{"compound": "ordered Al0.75In0.25P0.25Sb0.75", "space_group": "Pm, #6", "method": "PET-OMat-S (machine-learned potential)", "cell volume per atom [Å³ per atom]": 29.1}
{"compound": "LaBS3", "space_group": "P21/m, #11", "method": "DFT-PBEsol", "theoretical E_g^dir [eV]": 1.163, "experiment": "LaBS3 (Pna21): band gap 3.18 eV"}
{"compound": "Ca2NH", "space_group": "R-3m", "system": "(11-20) surface, 14.1 Å film", "method": "r2SCAN+rVV10", "VBM depth below vacuum [eV]": 3.03}
{"compound": "Hf2MoFe3", "space_group": "R-3m, #166", "system": "neutral Mo_{Hf}, 24-atom cell", "method": "DFT-r2SCAN", "remark": "not the ground state", "average outward relaxation of the first-neighbor shell around the defect [Å]": -0.021, "displacement d_max of the most displaced host atom [Å]": 0.095}
{"compound": "YPt2Cu", "space_group": "P4/mmm, #123", "system": "neutral v_{Pt}, 32-atom cell", "method": "DFT-PBEsol", "remark": "doubtful", "DOS within ~0.4 eV of E_F [states/eV per atom]": 0.222}
{"compound": "TaSiP", "space_group": "P4/nmm", "system": "(100) surface, 10.2 Å film", "method": "r2SCAN+SOC", "work function φ [eV]": 4.64}
{"compound": "NbRh5In4", "space_group": "P4/mmm", "system": "(101) surface, 11.9 Å film", "method": "HISS", "remark": "doubtful: it includes the strain energy of another functional's geometry", "surface energy per unit area [J/m^2]": 1.85}
{"compound": "Co2Al5", "space_group": "P63/mmc, #194", "system": "neutral v_{Co} (6-fold site), 28-atom cell, Co-rich", "method": "DFT-PBEsol", "energy of formation [eV]": 1.66}
{"compound": "antifluorite Mg2C", "system": "Cl_{C}, 1 in 16", "method": "DFT-PBEsol", "theoretical widest band gap in the vicinity of the Fermi level [eV]": 0.443, "theoretical energy gap between occupied and unoccupied states [eV]": 0.000}
{"compound": "Hf5TiN6", "space_group": "R32", "system": "Pb substituting for Hf (site 1 of 2), 1 in 20", "method": "r2SCAN+rVV10", "substitutional energy [eV]": 7.29}
{"compound": "NbMoRuC", "space_group": "P-6m2, #187", "method": "r2SCAN+D3(BJ)-ATM", "DOS within ~0.2 eV of E_F [states/eV per atom]": 0.575}
{"compound": "Ti2B3", "space_group": "Cmcm, #63", "system": "neutral v_{B} (site 1 of 3), 50-atom cell", "method": "DFT-r2SCAN", "average outward relaxation of the first-neighbor shell around the defect [Å]": 0.115, "displacement d_max of the most displaced host atom [Å]": 0.158}
{"compound": "Ba2IrO6", "space_group": "P63mc, #186", "method": "DFT (LDA)", "DOS within ~0.4 eV of E_F [states/eV per atom]": 0.597}
{"compound": "SrRu2IrGa4", "space_group": "R-3m", "system": "neutral Ga vacancy (4-fold site), 32-atom cell, from the pure elements", "method": "DFT-r2SCAN", "energy of formation [eV]": 2.34}
{"compound": "Cs2MnF5", "space_group": "P4/mmm, #123", "system": "Mg_{Mn}, 1 in 4", "method": "r2SCAN+rVV10", "remark": "not the ground state", "theoretical energy gap between occupied and unoccupied states [eV]": 0.939}
{"compound": "TlMnVBr6", "space_group": "P312, #149", "system": "neutral H_{i}, 27-atom cell", "method": "r2SCAN+rVV10", "DOS within ~0.4 eV of E_F [states/eV per atom]": 0.200, "spin polarization near E_F [%]": 100, "net spin magnetization integrated over the cell [Bohr magnetons]": 22, "highest spin moment of any atom [Bohr magnetons]": 4.581}
{"compound": "Zr2TaSnSe8", "space_group": "Pm, #6", "method": "r2SCAN+D3(BJ)-ATM", "formation energy from the elements [eV/atom]": -1.10}
{"compound": "TiRh4Al3", "space_group": "P4/mmm, #123", "system": "neutral v_{Al} (site 2 of 3), 32-atom cell", "method": "r2SCAN+rVV10", "DOS within ~0.4 eV of E_F [states/eV per atom]": 0.346}
{"compound": "(11-20) In5N3P2 surface", "space_group": "R3m, #160", "system": "5.6 Å film", "method": "DFT-r2SCAN", "surface energy per unit area [J/m^2]": 0.84}
{"compound": "In3Al3PAs5", "space_group": "R3", "system": "neutral In vacancy, 24-atom cell, from the pure elements", "method": "DFT (LDA)", "remark": "doubtful: it includes the strain energy of another functional's geometry", "energy of formation [eV]": 3.75}
{"compound": "V7Al", "space_group": "R-3m, #166", "system": "Tl_{Al}, 1 in 4", "method": "vdW-DF3-opt1", "DOS within ~0.4 eV of E_F [states/eV per atom]": 1.288}
{"compound": "Pt2Cu3", "space_group": "P42/m", "system": "neutral Cu vacancy (next to 6 Cu and 6 Pt), 40-atom cell", "method": "v2-sregTM", "DOS within ~0.4 eV of E_F [states/eV per atom]": 0.659}
{"compound": "SnGeSSe", "space_group": "P21/m", "system": "sheet, 1 layer", "method": "HSE06@PBE", "VBM depth below vacuum [eV]": 5.00}
{"compound": "SnAsTe3", "space_group": "P-1, #2", "method": "HISS", "DOS within ~0.4 eV of E_F [states/eV per atom]": 0.309}
{"compound": "Mo6Cr7", "space_group": "R-3m, #166", "system": "Ta_{Mo} (8-fold site), 1 in 24", "method": "DFT-r2SCAN", "lattice parameter a [Å]": 4.808, "lattice parameter c [Å]": 26.34, "doped-site bond distance d_avg, averaged over the 8 nearest neighbours [Å]": 2.710, "relative change in volume per atom [%]": 0.349}
{"compound": "(100) CdC4N2H4Cl2 surface", "space_group": "C2/m, #12", "system": "11.5 Å film", "method": "DFT-PBEsol", "VBM depth below vacuum [eV]": 6.42}
{"compound": "BeGePAs", "space_group": "I212121, #24", "method": "HISS", "theoretical widest band gap in the vicinity of the Fermi level [eV]": 1.702, "theoretical energy gap between occupied and unoccupied states [eV]": 1.702}
{"compound": "RbGeVCl6", "space_group": "P312", "system": "(11-20) surface, 9.8 Å film", "method": "DFT-HSE06", "net spin moment [Bohr magnetons per atom]": 0.22}
{"compound": "Mg3La2YZn6In3", "space_group": "F222, #22", "method": "DFT-r2SCAN", "cell volume per atom [Å³ per atom]": 22.0}
{"compound": "(101) Ag3Cu2 surface", "space_group": "P4/mmm, #123", "system": "11.1 Å film", "method": "DFT-r2SCAN", "theoretical VBM–CBM gap [eV]": 0.00}
{"compound": "Li2RuSnO6", "space_group": "Pnn2, #34", "method": "MACE-MPA-0 (machine-learned potential)", "cell volume per atom [Å³ per atom]": 11.3}
{"compound": "(11-20) ZnMoN2 surface", "space_group": "P63mc, #186", "system": "5.8 Å film", "method": "DFT-HSE06", "theoretical E_g^dir [eV]": 0.524}